Calculated properties

| Formula | Symmetry | Case | Method | Remark | Result | lab value |
|---|---|---|---|---|---|---|
| intermetallic HfZrPt2Ga4 | Amm2 | at p = 16 GPa | MACE-MPA-0 (machine-learned potential) | without LO-TO splitting | ω_max(Γ) 277 cm-1 | - |
| strontium zinc sulfide Sr4ZnS5 | I4/mmm | - | r2SCAN+D4 | - | average high-frequency dielectric constant 5.068; mean long-wavelength refractive index 2.251; signed birefringence (n_ε − n_ω) -0.027 | - |
| hexagonal GaP | - | - | optB88-vdW | - | energy relative to zinc blende 12.05 meV per atom | - |
| Tl2O2ClI | Pmm2 | +3.6% biaxial (001) strain at constant perpendicular cell length | HSE06+D3(BJ) | - | calculated E_g^dir 0.850 eV; E(ε) − E(0) 23.47 meV per atom; ⟨σ_∥⟩ (tension positive) 4.544 GPa | - |
| intermetallic Sr2PtNi3 | R-3m | - | DFT (r2SCAN) | - | calculated E_g 0.00 eV | - |
| intermetallic HfZr2Cu | P4/mmm | - | PET-OMat-S (machine-learned potential) | - | elastic constant C44 67.37 GPa; Hill-averaged Poisson ratio 0.294; polycrystalline longitudinal elastic wave velocity v_l 4.410 km/s; aggregate shear-wave velocity V_S 2.382 km/s; Debye temperature from elastic constants 291.5 K | - |
| MnFeAuAl3 | I4/mmm | - | PET-OMat-S (machine-learned potential) | doubtful: it relaxed to a cell whose proportions differ from the given one's by over 8% | elastic constant C44 54.36 GPa; Hill-averaged Poisson ratio 0.343; polycrystalline longitudinal elastic wave velocity v_l 4.932 km/s; aggregate shear-wave velocity V_S 2.409 km/s; Debye temperature from elastic constants 335.9 K | - |
| Au2CdSiTe4 | I-4 | keeping the Au2ZnSiTe4 lattice | TPSSh | - | calculated E_g 0.61 eV | - |
| GaBAsSb | Pmm2 | - | DFT-PBEsol | - | V/N 20.2 A^3/atom | - |
| barium tin oxide Ba2SnO4 | Pbam | - | HSE12 | - | V/N 16.6 A^3/atom | Ba2SnO4 (I4/mmm): volume = 16.17 Å³/atom (diffraction) |
| WC-type MoN | P-6m2 | - | DFT (r2SCAN) | - | bulk modulus B_0 370 GPa | MoN (P63mc): bulk modulus = 345 GPa (powder, synchrotron X-ray diffraction in a diamond anvil cell) |
| Cs3RbTl2In2Te4 | Pm | - | DD-r2SCANH | - | calculated E_g 2.00 eV | - |